DFT results

Hf8C3N3 [Cm] (Cm order with 67% unlike pairs) was studied in SevenNet-0 (machine-learned potential) (remark: without LO-TO splitting), where its top zone-centre optical mode equals 625 1/cm.
Within MEAM (force field), MnFe2Ni3 [Pmma] (remark: without LO-TO splitting) is found to have a top zone-centre optical mode of 279 1/cm.
LiRuN [P63mc] (+1.6% biaxial strain in the (0001) plane) was studied in SevenNet-0 (machine-learned potential) (remark: without LO-TO splitting), where its top zone-centre optical mode equals 414 1/cm.
Within PBE+D3(BJ), MgB2Br8 [P-3m1] (remark: without LO-TO splitting) is found to have a top zone-centre optical mode of 632 1/cm.
Within DFT-PBE, ordered MgS0.5Se0.5 [P3m1] (remark: without LO-TO splitting) is found to have a top zone-centre optical mode of 323 1/cm.
FeCoNi [I4mm] was studied in MACE-MPA-0 (machine-learned potential) (remark: without LO-TO splitting), where its top zone-centre optical mode equals 223 1/cm.
Within PBE+D3(BJ), GaB3P4 [P-43m] (remark: without LO-TO splitting) is found to have a top zone-centre optical mode of 711 1/cm.
PtNiGa2 [P4/mmm] was studied in DFT-PBEsol (remark: without LO-TO splitting), where its top zone-centre optical mode equals 227 1/cm.
ZnGeN2 (zinc germanium nitride) [R3m] was studied in DFT (LDA) (remark: without LO-TO splitting), where its top zone-centre optical mode equals 787 1/cm. In the lab, ZnGeN2 (Pna21) shows a highest zone-centre phonon of 785.9 cm⁻¹ (single crystal, polarized micro-Raman).
Within PET-MAD-S 1.6 (machine-learned potential), ordered Ta0.5Nb0.5C [P-6m2] (remark: without LO-TO splitting) is found to have a top zone-centre optical mode of 594 1/cm.
Within PET-OMAD-S (machine-learned potential), CsAsCl4 [Cmmm] (remark: without LO-TO splitting) is found to have a top zone-centre optical mode of 273 1/cm.
Within PET-OMat-S (machine-learned potential), Hf2WRuN4 [Pmmm] (remark: without LO-TO splitting) is found to have a top zone-centre optical mode of 591 1/cm.